Crystal	Space group	Case	Functional	Remark	Result	experiment
PdCoSi4	R-3m	at a pressure of 1.5 GPa	PBEsol	-	DOS within ~0.2 eV of EF 0.174 states/eV per atom	-
arsenic telluride (As2Te3)	C2/m	-	HSE06	-	theoretical minimum vertical band gap 0.795 eV	band gap = 1.0 eV (monoclinic, 0 K)
GaSc3O6	R-3	at a pressure of 12 GPa	PBE	-	unit-cell parameter a 5.219 Å; unit cell dimension c 14.17 Å; calculated density 4.481 g/cm^3; mean NN distance 2.000 Å; minimum first-shell distance around Ga 1.987 Å; largest Ga–ligand distance in the first coordination shell 1.987 Å	-
Ba2ScNbO6	P4/mmm	-	rev-vdW-DF2	-	electron effective mass 0.43 m₀	-
alpha-quartz silica	P3221	under biaxial strain of -1% in the (0001) plane	GLLB-SC	-	theoretical minimum vertical band gap 9.945 eV	unstrained SiO2 (P42/mnm): optical gap = 8.75 eV (single crystal, 290 K, optical absorption threshold)
B4P2AsSb	Pmm2	+2% uniaxial strain along [001]	r2SCAN	-	largest P–ligand distance in the first coordination shell 2.030 Å; mean transverse normal strain -0.351 %	-
B3Bi3N8	P-6	-	PBEsol	-	volume per atom 12 Å^3/atom	-
4H-SiC	P63mc	-	r2SCAN	-	ΔHf -0.4 eV atom⁻¹	formation enthalpy = -66.6 kJ/mol (4H)
ordered Ga1.5Al0.5NAs	Cmm2	under biaxial strain of +2% in the (001) plane	MACE-MPA-0 (machine-learned potential)	doubtful: it relaxed to a cell whose proportions differ from the given one's by over 8%	E(ε) − E(0) 3.317 meV per atom; average in-plane stress (tensile positive) 1.582 GPa	-
GeSi11	Cm	under biaxial strain of +2.4% in the (001) plane	PBEsol	-	theoretical minimum vertical band gap 0.671 eV	-
MgGaInO4	Imma	-	PBEsol	-	harmonic average of the effective mass of holes over crystal directions 1.349 m₀	-
SnSi5Ge6	Pm	strained +1.8% in shear between [010] and [100]	PBE	-	mean NN distance 2.432 Å; minimum first-shell distance around Ge 2.384 Å; largest Ge–ligand distance in the first coordination shell 2.636 Å	-